GGA-PBEsol run on YAlSn (P-6m2), on the lattice of LaAlSn (remark: without LO-TO splitting) finished: maximum zone-center phonon frequency (no LO-TO splitting) = 303 cm-1
r²SCAN run on Ca₃AlN₃ (P4/mmm, #123), +1% [001] uniaxial strain (remark: without LO-TO splitting) finished: maximum zone-center phonon frequency (no LO-TO splitting) = 976 cm-1
GGA-PBEsol run on Be₄Si₃CN₈ (C2, #5), -2.4% [001] uniaxial strain (remark: without LO-TO splitting) finished: maximum zone-center phonon frequency (no LO-TO splitting) = 1046 cm-1
r²SCAN run on Li2Mg2TlGaO6 (C2), +1.5% biaxial strain in the (001) plane (remark: without LO-TO splitting) finished: maximum zone-center phonon frequency (no LO-TO splitting) = 581 cm-1
GGA-PBEsol run on ordered AlP₀.₈As₀.₂ (I4̄m2, #119) (remark: without LO-TO splitting) finished: maximum zone-center phonon frequency (no LO-TO splitting) = 466 cm-1
GGA-PBEsol run on Sc₄SiSe₃ (I4/mmm, #139) (remark: without LO-TO splitting) finished: maximum zone-center phonon frequency (no LO-TO splitting) = 360 cm-1
GGA-PBEsol run on Mg₂Rh₂P (P4/mbm, #127) (remark: without LO-TO splitting) finished: maximum zone-center phonon frequency (no LO-TO splitting) = 410 cm-1
SOGGA run on Ba2ScTaO6 (P4/mmm) (remark: without LO-TO splitting) finished: maximum zone-center phonon frequency (no LO-TO splitting) = 794 cm-1
HSE run on TiHfGaAl (Pmmm, #47) (remark: without LO-TO splitting) finished: maximum zone-center phonon frequency (no LO-TO splitting) = 307 cm-1
r²SCAN run on MoRu₂Ni (P4/mmm, #123) (remark: without LO-TO splitting) finished: maximum zone-center phonon frequency (no LO-TO splitting) = 222 cm-1
GGA-PBEsol run on barium aluminum niobate (Ba₂AlNbO₆) (Fm3̄m, #225), P = 3 GPa (remark: without LO-TO splitting) finished: maximum zone-center phonon frequency (no LO-TO splitting) = 778 cm-1
PET-MAD-S 1.6 (machine-learned potential) run on Ti6Cd2Cu (Fmmm), +1.5% uniaxial strain along [010] (remark: without LO-TO splitting) finished: maximum zone-center phonon frequency (no LO-TO splitting) = 269 cm-1
rVV10 run on manganese disulfide (MnS₂) (R3̄m, #166), (0001)-plane biaxial strain: +1.2% (remark: without LO-TO splitting) finished: maximum zone-center phonon frequency (no LO-TO splitting) = 330 cm-1; vs experimental value: unstrained MnS2 (pyrite, Pa-3): highest zone-centre phonon = 480 cm⁻¹ (powder, Raman scattering in diamond anvil cell)
r²SCAN+D3(BJ) run on In₃Te₄ (R3̄m, #166), (0001)-plane biaxial strain: -0.5% (remark: without LO-TO splitting) finished: maximum zone-center phonon frequency (no LO-TO splitting) = 161 cm-1
GGA-PBEsol run on cesium arsenate (Cs₃AsO₄) (P6₃, #173) (remark: without LO-TO splitting) finished: maximum zone-center phonon frequency (no LO-TO splitting) = 762 cm-1
GGA-PBEsol run on InCdGaF₆ (P312, #149), (0001)-plane biaxial strain: +3.6% (remark: without LO-TO splitting) finished: maximum zone-center phonon frequency (no LO-TO splitting) = 471 cm-1
GGA-PBEsol run on Sr₂OI₂ (Ibam, #72), (100) in-plane biaxial strain of +2%, no out-of-plane cell relaxation (remark: without LO-TO splitting) finished: maximum zone-center phonon frequency (no LO-TO splitting) = 433 cm-1
r²SCAN run on ordered In₀.₆Ga₀.₄As (Imm2, #44) (remark: without LO-TO splitting) finished: maximum zone-center phonon frequency (no LO-TO splitting) = 252 cm-1; vs experimental value: In0.6Ga0.4As (alloy, F-43m): highest zone-centre phonon = 255 cm⁻¹ (far-infrared reflectivity)
PET-OMat-S (machine-learned potential) run on Heusler NbRu₂Al, (001)-plane biaxial strain: +0.5% (remark: without LO-TO splitting) finished: maximum zone-center phonon frequency (no LO-TO splitting) = 295 cm-1
LDA run on Cu₂ZrP₂ (P3̄m1, #164) (remark: without LO-TO splitting) finished: maximum zone-center phonon frequency (no LO-TO splitting) = 362 cm-1
PET-OMat-S (machine-learned potential) run on Hg2BC2 (I4/mmm) (remark: without LO-TO splitting) finished: maximum zone-center phonon frequency (no LO-TO splitting) = 1389 cm-1
GGA-PBEsol run on LaAuGa₂ (R3̄m, #166), (0001) in-plane biaxial strain of +3%, no out-of-plane cell relaxation (remark: without LO-TO splitting) finished: maximum zone-center phonon frequency (no LO-TO splitting) = 154 cm-1
GGA-PBEsol run on InAu₂Sb (R3̄m, #166) (remark: without LO-TO splitting) finished: maximum zone-center phonon frequency (no LO-TO splitting) = 125 cm-1
SevenNet-0 (machine-learned potential) run on Cs₂Ca₂SbBi (P4mm, #99) (remark: doubtful: it relaxed to a cell whose proportions differ from the given one's by over 8%; without LO-TO splitting) finished: maximum zone-center phonon frequency (no LO-TO splitting) = 160 cm-1
PET-OMat-S (machine-learned potential) run on Be₂Pb₂P₃Sb (C2, #5), lattice fixed to that of Be₂Sn₂P₃Sb (remark: without LO-TO splitting) finished: maximum zone-center phonon frequency (no LO-TO splitting) = 603 cm-1
HSE run on Rb₂MnCl₄Br₂ (I4/mmm, #139) (remark: without LO-TO splitting) finished: maximum zone-center phonon frequency (no LO-TO splitting) = 353 cm-1
HSE run on NiCu₃ (Pm3̄m, #221) (remark: without LO-TO splitting) finished: maximum zone-center phonon frequency (no LO-TO splitting) = 250 cm-1
GGA-PBEsol run on Ni3AgN (Pm-3m), -1.5% biaxial strain in the (001) plane (remark: without LO-TO splitting) finished: maximum zone-center phonon frequency (no LO-TO splitting) = 573 cm-1
MACE-MPA-0 (machine-learned potential) run on La2AlGa (Amm2), on the lattice of La2AlSi (remark: without LO-TO splitting) finished: maximum zone-center phonon frequency (no LO-TO splitting) = 231 cm-1
PET-MAD-S 1.6 (machine-learned potential) run on AgAl₂AsTe₂ (I4̄m2, #119) (remark: without LO-TO splitting) finished: maximum zone-center phonon frequency (no LO-TO splitting) = 363 cm-1
r²SCAN run on Mg₂Cd₂Hg₂TeS₅ (C2, #5) (remark: without LO-TO splitting) finished: maximum zone-center phonon frequency (no LO-TO splitting) = 338 cm-1
PET-OMat-S (machine-learned potential) run on KVF2Cl2 (P4/mmm) (remark: without LO-TO splitting) finished: maximum zone-center phonon frequency (no LO-TO splitting) = 462 cm-1